First-principles data

| compound | space group | case | method | remark | result | lab value |
|---|---|---|---|---|---|---|
| FeCo$_{4}$PdPt$_{5}$Cu | Pm | - | r2SCAN | - | net spin moment 1.14 Bohr magnetons per atom | - |
| Cu$_{3}$AgBi$_{2}$O$_{6}$ | P2$_{1}$/c | - | HSE06 | doubtful: the cell and its end members may not have kept one structure | enthalpy of mixing ΔH$_{mix}$ from the Pc end members Ag$_{2}$BiO$_{3}$ and Cu$_{2}$BiO$_{3}$ 13.68 meV per atom | - |
| Ti$_{3}$Ir | Fm$\bar{3}$m | - | r2SCAN+SOC | - | atomic volume 15.4 Å^3/atom | Ti3Ir (Pm-3n): volume = 15.64 Å³/atom (diffraction) |
| LaY5As6 | C2/m | (010) surface, 18.5 Å film | HSE06 | doubtful: it includes the strain energy of another functional's geometry | surface energy 1.46 J m⁻² | - |
| NbMn$_{4}$P$_{2}$ | P4$_{2}$/mnm | - | HSE06 | - | mean density of states in a window of roughly ±0.4 eV centred on E$_{F}$ 0.588 states/eV per atom | - |
| TiS3 | P21/m | - | vdW-DF3-opt2 | - | theoretical widest DOS gap near the Fermi level E$_{F}$ 0.258 eV; theoretical E$_{LUMO}$ − E$_{HOMO}$ 0.258 eV | band gap = 0.9 eV (77 K, photocurrent spectroscopy) |
| TiPt$_{2}$Cu(100) surface | I4/mmm | 3.9 Å thin film | TASK | - | mean density of states in a window of roughly ±0.2 eV centred on E$_{F}$ 0.726 states/eV per atom | - |
| WTi$_{2}$VC$_{4}$ | P$\bar{1}$ | Mo-on-W substitution (Mo$_{\mathrm{W}}$), 1/4 substitution | PBEsol | - | mean density of states in a window of roughly ±0.4 eV centred on E$_{F}$ 0.373 states/eV per atom | - |
| La4SOSe4 | Amm2, no. 38 | - | PBEsol | - | E$_{form}$ -2.28 eV/atom | - |
| Mg$_{4}$Au$_{2}$Ag$_{3}$ | P$\bar{3}$m1 | Cd-on-Ag substitution (Cd$_{\mathrm{Ag}}$) (14-fold site), 1/12 substitution | HSE06 | doubtful | mean density of states in a window of roughly ±0.4 eV centred on E$_{F}$ 0.229 states/eV per atom | - |
| Y2PtIn | P4/mmm | (110) surface, 7.5 Å film | r2SCAN | - | surface energy 1.04 J m⁻² | - |
| Ba$_{8}$AuIn$_{2}$ | C2/m | - | PBEsol | - | mean density of states in a window of roughly ±0.4 eV centred on E$_{F}$ 0.995 states/eV per atom; G$_{Hill}$ 9.56 GPa; aggregate Young's modulus Y (VRH) 24.16 GPa; Poisson's ratio (Hill) 0.264; polycrystalline longitudinal elastic wave velocity v$_{l}$ 2.320 km/s; polycrystalline transverse sound velocity 1.315 km/s | - |
| AuCu$_{14}$Al | Amm2 | - | AM05 | - | mean density of states in a window of roughly ±0.4 eV centred on E$_{F}$ 0.303 states/eV per atom | - |
| ordered Mg$_{0.25}$Zn$_{0.75}$Se$_{0.25}$Te$_{0.75}$(010) surface | Cm | 10.7 Å thin film | HSE06 | - | surface energy 0.24 J m⁻² | - |
| ScPd5Sb | P4/mmm | neutral Pd vacancy (12-fold site), 28-atom cell, from the pure elements | AM05 | doubtful: it includes the strain energy of another functional's geometry | formation energy 2.36 eV | - |
| KZnP(11$\bar{2}$0) surface | P6$_{3}$/mmc | 10.1 Å thin film | HSE06 | - | surface energy 0.54 J m⁻² | - |